Calculated properties

[DFT (r2SCAN)] (101) scheelite YNbO4 surface, 9.3 Å thin film (remark: doubtful: the cells may differ in a second way, such as a distortion that only some of them made, so their differences needn't come from the stated change): calculated smallest direct gap = 4.219 eV; vs lab value: bulk YNbO4 (monoclinic fergusonite, C2/c): band gap = 4.55 eV (powder, UV-vis diffuse reflectance)
[LAK] Na2CaSnBr6 (R3, rhombohedral), point defect H(i)^0, cell size N_atoms = 30: net spin moment of the cell = 1 μB, largest spin moment on one atom = 0.292 μB
[DFT-PBEsol] FeIr6Pt (P4/mmm), neutral Ir vacancy (next to 2 Fe, 8 Ir and 2 Pt), 32-atom cell (remark: doubtful): net spin moment of the cell = 7.537 μB
[r²SCAN+SOC] VRu2Zn (Fm-3m), (110) surface, 8.4 Å film: work function = 4.8 eV